Computed values

Q: What does MACE-MPA-0 (machine-learned potential) give for CrTiCN [Cm]?
A: The shear modulus (Hill average) is 130.7 GPa, the Young's modulus (Hill average) is 329.4 GPa, the Poisson's ratio (Hill average) is 0.261, the longitudinal speed of sound in a polycrystal is 8.220 km/s, the transverse speed of sound in a polycrystal is 4.677 km/s and the elastic Debye temperature is 751.2 K.

Q: What does SevenNet-l3i5 (machine-learned potential) give for YNbO4 [Imm2]?
A: The shear modulus (Hill average) is 17.35 GPa, the Young's modulus (Hill average) is 49.06 GPa, the Poisson's ratio (Hill average) is 0.414, the longitudinal speed of sound in a polycrystal is 6.260 km/s, the transverse speed of sound in a polycrystal is 2.403 km/s and the elastic Debye temperature is 286.8 K.

Q: What does CHGNet 0.3.0 (machine-learned potential) give for rock-salt TiC [Fm-3m]?
A: The shear modulus (Hill average) is 102.8 GPa, the Young's modulus (Hill average) is 274.1 GPa, the elastic constant C11 is 443.3 GPa, the elastic constant C12 is 190.8 GPa, the elastic constant C44 is 89.53 GPa and the Poisson's ratio (Hill average) is 0.334.
As measured, it has a shear modulus of 192.9 GPa (isotropic average), a Young's modulus of 450 GPa, a C11 of 500 GPa, a C12 of 113 GPa (NaCl structure), a C44 of 175 GPa (cubic, single crystal, 298 K) and a Poisson's ratio of 0.19 (face centered cubic).

Q: What does MEAM (force field) give for omega-Zr [P6/mmm]?
A: The shear modulus (Hill average) is 26.32 GPa, the Young's modulus (Hill average) is 72.14 GPa, the elastic constant C11 is 154.7 GPa, the elastic constant C12 is 81.94 GPa, the elastic constant C13 is 49.26 GPa and the elastic constant C33 is 166.3 GPa.
In experiments on Zr (P6/mmm), the shear modulus is 45.1 GPa (ultrasonic interferometry at 6.9-10.9 GPa) and the Young's modulus is 118.3 GPa (ultrasonic velocities).

Task: estimate the DFT-PBE result for SbP4TaO10 [Pc].
Answer: shear modulus (Hill average) 18.85 GPa and Young's modulus (Hill average) 48.66 GPa

Task: estimate the EAM (force field) result for FePtPdNi [Pmmm].
Answer: shear modulus (Hill average) 52.18 GPa, Young's modulus (Hill average) 143.7 GPa, Poisson's ratio (Hill average) 0.377, longitudinal speed of sound in a polycrystal 4.431 km/s, transverse speed of sound in a polycrystal 1.972 km/s and elastic Debye temperature 282.7 K

Q: What does Stillinger-Weber (force field) give for Hg6ZnSeTe6 [R3m]?
A: The shear modulus (Hill average) is 16.03 GPa, the Young's modulus (Hill average) is 43.11 GPa, the elastic constant C11 is 69.70 GPa, the elastic constant C12 is 35.94 GPa, the elastic constant C13 is 32.89 GPa and the elastic constant C33 is 72.99 GPa.

Q: What does MACE-MPA-0 (machine-learned potential) give for Li2BiPO6 [R3]?
A: The shear modulus (Hill average) is 25.61 GPa, the Young's modulus (Hill average) is 67.33 GPa, the elastic constant C11 is 214.2 GPa, the elastic constant C12 is 93.01 GPa, the elastic constant C13 is -2.61 GPa and the elastic constant C33 is 68.67 GPa.

Q: What does DFT-PBE give for double perovskite Ba2ScNbO6?
A: The shear modulus (Hill average) is 91.89 GPa, the Young's modulus (Hill average) is 226.9 GPa, the Poisson's ratio (Hill average) is 0.235, the longitudinal speed of sound in a polycrystal is 6.706 km/s and the transverse speed of sound in a polycrystal is 3.947 km/s.

Q: What does GFN1-xTB (tight binding) give for TiO2 [P3_221]?
A: The shear modulus (Hill average) is 11.75 GPa, the Young's modulus (Hill average) is 33.04 GPa, the energy relative to the C2/c structure is 43.61 meV/atom, the Poisson's ratio (Hill average) is 0.406 and the longitudinal speed of sound in a polycrystal is 5.346 km/s.
When TiO2 (phase not stated) is measured, the Poisson's ratio is 0.28 (polycrystal, 298 K) and the longitudinal speed of sound is 9.26 km/s (298 K). When TiO2 (rutile, P42/mnm) is measured, the shear modulus is 111.5 GPa (polycrystal, 298 K). When TiO2 (tetragonal) is measured, the Young's modulus is 280 GPa.

Q: What does DFT-PBEsol give for Ga2AsSb [P3m1]?
A: The shear modulus (Hill average) is 33.48 GPa, the Young's modulus (Hill average) is 84.27 GPa, the elastic constant C11 is 105.2 GPa, the elastic constant C12 is 39.62 GPa, the elastic constant C13 is 26.05 GPa and the elastic constant C33 is 129.5 GPa.

Task: estimate the DFT (r2SCAN) result for cinnabar-type HgTe.
Answer: shear modulus (Hill average) 9.93 GPa, Young's modulus (Hill average) 24.15 GPa, elastic constant C11 25.74 GPa, elastic constant C12 3.20 GPa, elastic constant C13 9.42 GPa and elastic constant C33 36.49 GPa
In the lab, HgTe (F-43m) shows a shear modulus of 14.7 GPa and a Young's modulus of 39.4 GPa (290 K, Hill average from single-crystal stiffnesses).

Task: estimate the PET-OMat-S (machine-learned potential) result for PdNi5Sn2 [Pmm2].
Answer: shear modulus (Hill average) 51.05 GPa, Young's modulus (Hill average) 138.4 GPa, Poisson's ratio (Hill average) 0.356, longitudinal speed of sound in a polycrystal 4.832 km/s, transverse speed of sound in a polycrystal 2.287 km/s and elastic Debye temperature 321.3 K

Q: What does SevenNet-l3i5 (machine-learned potential) give for HfSnSi4Ge6 [C222]?
A: The shear modulus (Hill average) is 22.83 GPa and the Young's modulus (Hill average) is 61.88 GPa.

Q: What does PET-OMat-S (machine-learned potential) give for Al3Nb3As8 [P-6]?
A: The shear modulus (Hill average) is 8.15 GPa, the Young's modulus (Hill average) is 21.42 GPa, the elastic constant C11 is 46.62 GPa, the elastic constant C12 is 14.17 GPa, the elastic constant C13 is 9.09 GPa and the elastic constant C33 is 24.50 GPa.

Task: estimate the PET-OMat-S (machine-learned potential) result for IrCuAl [P3m1].
Answer: shear modulus (Hill average) 63.74 GPa, Young's modulus (Hill average) 169.8 GPa, elastic constant C11 267.8 GPa, elastic constant C12 116.0 GPa, elastic constant C13 112.3 GPa and elastic constant C33 304.4 GPa